First-principles data

GGA-PBEsol gives lithium nitride [P6/mmm] (uniaxial strain ∥ [0001]: +1%) a lattice parameter along the a axis of 3.608 Å, a c-axis lattice parameter of 3.888 Å, a theoretical density of 1.320 g/cm^3, an average distance from each atom to its closest neighbor of 2.013 Å, a shortest center-to-vertex distance in the N coordination polyhedron of 1.944 Å and a first-shell N bond distance (max.) of 2.083 Å. Experiment gives unstrained Li3N (Li3N type, hP4, P6/mmm) a = 3.665, c = 3.89 Å. Experiment gives unstrained Li3N (P6/mmm) a density of 1.27 g/cm³.
rev-vdW-DF2 predicts that Ge4SSe3 [Pm] (uniaxial strain ∥ [010]: -0.75%) has a volume of 22.8 Å³ per atom.
revPBE predicts that NbTa2C3 (niobium tantalum carbide) [P-3m1] has an electronic density of states near the Fermi level (within about 0.4 eV) of 0.335 states/eV per atom.
GGA-PBEsol predicts that AlNi intermetallic [R-3m] (+3% isotropic strain within the (0001) plane) has a calculated electronic band gap of 0.00 eV. Measurements on unstrained AlNi (CsCl structure, Pm-3m) find a band gap of 0 eV (metallic, no gap).
r2SCAN meta-GGA gives TiVP2 (titanium vanadium phosphide) [Imm2] a volume of 14.4 Å³ per atom.
HSE06@PBE gives SnPbSeTe [R3m] (under 1 GPa pressure) (remark: doubtful: the gap is so narrow that the bands may be crossed or inverted) a calculated direct gap Eg,dir of 0.028 eV.
GFN1-xTB (tight binding) predicts that SnSi11 [C222] (+0.75% biaxial strain in the (001) plane) has a volume of 17.4 Å³ per atom.
PET-OMat-S (machine-learned potential) gives Ru4Ge3C [R3] an elastic stiffness c44 of 43.94 GPa, a Poisson's ratio (Hill) of 0.340, a vL (polycrystal) of 5.138 km s⁻¹, a transverse sound velocity vt of the polycrystalline aggregate of 2.530 km s⁻¹ and an elastic Debye temperature θD of 352.8 K.
PET-OMat-S (machine-learned potential) gives WAs [P63mc] a volume of 17.7 Å³ per atom.
GGA-PBEsol predicts that rock-salt zinc(II) oxide [Fm-3m] (uniaxial strain ∥ [110]: +1%) has a calculated electronic band gap of 0.77 eV. When unstrained ZnO (P63mc) is measured, the band gap is 3.3 eV (298 K).
PBE+U gives MgV2O4 (magnesium vanadium oxide) [I41/a] a net spin moment of 0.57 μ_B/atom.
GGA-PBEsol gives MgCd2ZnO4 [R3m] (remark: doubtful: the gap is so narrow that the bands may be inverted) a harmonic mean of the directional hole effective masses of 0.226 mₑ.
GGA-PBEsol gives KLaZr2O6 (potassium lanthanum zirconium oxide) [I-42m] (+2.4% isotropic strain within the (001) plane) an average electron effective mass of 1.25 mₑ.
GGA-PBEsol gives TaNbMo2Co8 intermetallic [P3m1] (uniaxial strain ∥ [1-100]: -1%) a lattice parameter along the a axis of 4.624 Å, a c-axis lattice parameter of 7.631 Å, a theoretical density of 10.95 g/cm^3, an average distance from each atom to its closest neighbor of 2.424 Å, a shortest center-to-vertex distance in the Mo coordination polyhedron of 2.671 Å and a first-shell Mo bond distance (max.) of 2.819 Å.
PET-OMAD-S (machine-learned potential) gives a sheet of MoS2 a formation enthalpy of -0.76 eV atom⁻¹.
GGA-PBE gives Ti2Si3C5 [P3m1] (uniaxial strain ∥ [0001]: -0.5%) (remark: doubtful: it includes the strain energy of another functional's geometry) a strain energy per atom of 1.145 meV atom⁻¹.
r2SCAN meta-GGA gives Ga4N2PAs [I-42m] (+1% isotropic strain within the (110) plane) a volume of 16.2 Å³ per atom.
TPSS gives RbKNb2O6 (rubidium potassium niobium oxide) [P4/mmm] (remark: doubtful: it includes the strain energy of another functional's geometry) a formation enthalpy of -2.51 eV atom⁻¹.
GGA-PBEsol predicts that L10 ZnPd [P4/mmm] has a volume of 13.7 Å³ per atom. Experimentally, it has a volume of 14.06 Å³/atom (diffraction).
AM05 gives scandium(III) oxide [C2/m] (under 4 GPa pressure) a volume of 11.6 Å³ per atom. As measured, Sc2O3 (Ia-3) at ambient pressure has a volume of 11.89 Å³/atom (296 K, diffraction).
MACE-MPA-0 (machine-learned potential) predicts that Sn3SrNb2O9 (tin strontium niobium oxide) [P-3m1] has a formation enthalpy of -2.13 eV atom⁻¹.
GGA-PBEsol gives a nanosheet of In2TeSe (in-plane uniaxial ε = +2%, ⊥ shortest lattice translation) a lowest optical phonon frequency at Γ (imaginary shown as negative) of 33.20 cm⁻¹.
GGA-PBE gives Pr2TiAlO6 (praseodymium titanium aluminum oxide) [R-3] (uniaxial strain ∥ [0001]: +0.5%) a net spin moment of 0.50 μ_B/atom.
r2SCAN meta-GGA gives Y3In4N7 (yttrium indium nitride) [C2/m] (in the Y3Sc4N7 lattice) a calculated electronic band gap of 1.96 eV.
RPBE gives Si3GeSn2 [Cm] a calculated electronic band gap of 0.00 eV.
GGA-PBEsol predicts that TaFeO2Se2 [P2/m] has a shortest center-to-vertex distance in the Fe coordination polyhedron of 2.134 Å and a first-shell Fe bond distance (max.) of 2.134 Å.
GGA-PBE gives Ba2ScNbO6 (barium scandium niobium oxide) [Pmm2] (-1.2% isotropic strain within the (010) plane) a calculated direct gap Eg,dir of 1.244 eV.
optB88-vdW predicts that BaCaTi2O6 (barium calcium titanium oxide) [Fm-3m] (-0.75% isotropic strain within the (111) plane) (remark: doubtful: the result may have an error that comes from the set-up or the analysis) has an average electron effective mass of 0.56 mₑ.
PBE+rVV10L predicts that Sn4As [I4/mmm] has a volume of 25.5 Å³ per atom.
GGA-PBEsol gives La2Sn2O7 [Fd-3m] (-4.5% biaxial strain in the (001) plane) a theoretical density of 7.161 g/cm^3, an average distance from each atom to its closest neighbor of 2.112 Å, a shortest center-to-vertex distance in the La coordination polyhedron of 2.281 Å, a first-shell La bond distance (max.) of 2.600 Å and an out-of-plane strain ε⊥ for the (001) orientation of 4.162 %.
GGA-PBE gives SrPbNd4O8 (strontium lead neodymium oxide) [Amm2] (+3% isotropic strain within the (010) plane) a first-shell Pb bond distance (max.) of 2.361 Å and an out-of-plane strain ε⊥ for the (010) orientation of -1.116 %.
PET-OMat-S (machine-learned potential) predicts that Ti2CoAl [P4/mmm] (remark: without LO-TO splitting) has a highest optical phonon frequency at Γ of 292 cm⁻¹.